{"compound": "BaCdAsF", "space_group": "P4/nmm", "system": "(100) surface, 4.4 Å film", "method": "GGA-PBEsol", "electron affinity [eV]": 2.9}
{"compound": "orthorhombic tungsten molybdenum rhenium sulfide (W2MoReS8)", "space_group": "Pmm2, orthorhombic", "system": "neutral native Mo interstitial (Mo_i), 24-atom host supercell", "method": "PBE+D3(BJ)", "DOS within ~0.4 eV of EF [states/eV per atom]": 0.309}
{"compound": "ε-Ti2N", "space_group": "P42/mnm", "system": "(100) surface, 12.3 Å film", "method": "GGA-PBE", "DOS within ~0.2 eV of EF [states/eV per atom]": 0.859}
{"compound": "α-Sn(110) surface", "space_group": "Fd-3m, cubic", "system": "H-capped slab of thickness 4.7 Å", "method": "LDA", "slab thickness between the outermost non-H nuclei [angstrom]": 2.200, "shortest distance between non-H atoms [angstrom]": 2.762}
{"compound": "alpha-Ga2O3", "space_group": "R-3c", "experiment": "band gap = 5.1 eV (α, corundum)", "method": "PBE0", "calculated bandgap energy [eV]": 5.3}
{"compound": "orthorhombic magnesium zinc fluoride (MgZnF4)", "space_group": "Cmmm, orthorhombic", "system": "(100) slab, film 10.1 angstroms in thickness", "method": "GGA-PBE", "ionization energy [eV]": 8.7}
{"compound": "orthorhombic hafnium zirconium oxide (HfZr3O8)", "space_group": "Pmm2, orthorhombic", "system": "substitutional Nb impurity at the Zr site (NbZr) (site 2 of 2), 1 out of 12", "method": "r²SCAN", "net spin magnetization integrated over the cell [Bohr magnetons]": 1, "maximum spin magnetic moment on a single atom [Bohr magnetons]": 0.463}
{"compound": "rhombohedral Pb2STe", "space_group": "R-3m, rhombohedral", "method": "GGA-PBEsol", "a [angstrom]": 4.356, "unit cell dimension c [angstrom]": 21.30, "ρ_calc [g cm⁻³]": 8.173, "average nearest-neighbor distance [angstrom]": 3.028, "minimum nearest-neighbour distance [angstrom]": 2.974}
{"compound": "orthorhombic PtSi(010) surface", "system": "film 7.3 angstroms in thickness", "method": "GGA-PBE", "average nearest-neighbor distance [angstrom]": 2.390, "slab thickness between the outermost nuclei [angstrom]": 5.408, "minimum nearest-neighbour distance [angstrom]": 2.363}
{"compound": "wurtzite GaP(11-20) surface", "space_group": "P6_3mc, hexagonal", "system": "film 5.7 angstroms in thickness", "experiment": "GaP (P63mc): band gap = 2.19 eV (nanostructure, film, 10 K, photoluminescence excitation)", "method": "HSE06@PBE", "calculated lowest direct bandgap [eV]": 2.225}
{"compound": "rhombohedral lithium tantalum niobium oxide (Li2TaNbO6)", "space_group": "R3, rhombohedral", "system": "neutral Nb-on-Li antisite (NbLi) (site 1 of 2), 40-atom host supercell", "method": "GGA-PBE", "calculated largest eigenvalue gap in the neighborhood of the Fermi level [eV]": 2.752, "calculated gap between the highest occupied and lowest unoccupied levels [eV]": 0.103}
{"compound": "C11b MoGe2(001) surface", "system": "film 16.4 angstroms in thickness", "method": "GGA-PBEsol", "DOS within ~0.2 eV of EF [states/eV per atom]": 0.518}
{"compound": "In2AlGaP3As", "space_group": "Pm", "method": "GFN1-xTB (tight binding)", "excess enthalpy over a mechanical mixture of R3m In2Ga2P3As and R3m In2Al2P3As [meV atom⁻¹]": -19.32}
{"compound": "Li2MnCoAs2", "space_group": "P-4m2", "method": "GGA-PBE", "remark": "doubtful", "mean atomic volume [Å³ per atom]": 15}
{"compound": "monoclinic barium strontium cobalt oxide (Ba2SrCo3O6)", "space_group": "C2, monoclinic", "method": "LDA", "ΔEf [eV/atom]": -1.9}
{"compound": "tetragonal InPS4", "space_group": "I-4, tetragonal", "system": "substitutional Si impurity at the P site (SiP), 1 out of 8", "experiment": "undoped InPS4 (I-4): band gap = 3.44 eV", "method": "r2SCAN+D3(BJ)-ATM", "calculated largest eigenvalue gap in the neighborhood of the Fermi level [eV]": 2.833, "calculated gap between the highest occupied and lowest unoccupied levels [eV]": 0.000}
{"compound": "AlB2-type HfB2", "space_group": "P6/mmm", "system": "(11-20) surface, 9.4 Å film", "method": "GGA-PBEsol", "surface formation energy [J m⁻²]": 4.0}
{"compound": "Co", "space_group": "Fm-3m", "system": "(110) surface, 10.0 Å film", "experiment": "Co (Fm-3m): mean surface energy = 2.282 J/m² (high temperature, near melting point)", "method": "CHGNet 0.3.0 (machine-learned potential)", "surface formation energy [J m⁻²]": 1.7}
{"compound": "Ge5As3", "space_group": "Pm-3m", "system": "neutral Ge vacancy (next to 6 Ge), 32-atom cell", "method": "GGA-PBEsol", "DOS within ~0.4 eV of EF [states/eV per atom]": 0.444}
{"compound": "trigonal SnSSe", "space_group": "P3m1, trigonal", "system": "substitutional Sb impurity at the Se site (SbSe), -1.2% biaxial strain in the (0001) plane, 1/9 doping", "method": "PET-OMat-S+D3(BJ) (machine-learned potential)", "ΔE_sub [eV]": 1.7}
{"compound": "Mo2TeS3", "system": "2D sheet", "method": "GGA-PBEsol", "electron affinity [eV]": 3.8}
{"compound": "tetragonal Y-Al-In compound YAlIn2", "space_group": "P4/mmm, tetragonal", "method": "r²SCAN", "DOS within ~0.4 eV of EF [states/eV per atom]": 0.372, "excess enthalpy over a mechanical mixture of Pm-3m YAl3 and Pm-3m YIn3 [meV atom⁻¹]": 45.78}
{"compound": "RbNaF2", "space_group": "P4/mmm", "method": "HSE06@PBE", "calculated bandgap energy [eV]": 6.8}
{"compound": "trigonal scandium indium gallium nitride (Sc6In2GaN9)", "space_group": "P-31m, trigonal", "system": "neutral vacancy on the N sublattice (VN) (site 1 of 3), 36-atom host supercell", "method": "GGA-PBEsol", "remark": "doubtful", "net spin magnetization integrated over the cell [Bohr magnetons]": 0.004, "maximum spin magnetic moment on a single atom [Bohr magnetons]": 0.001}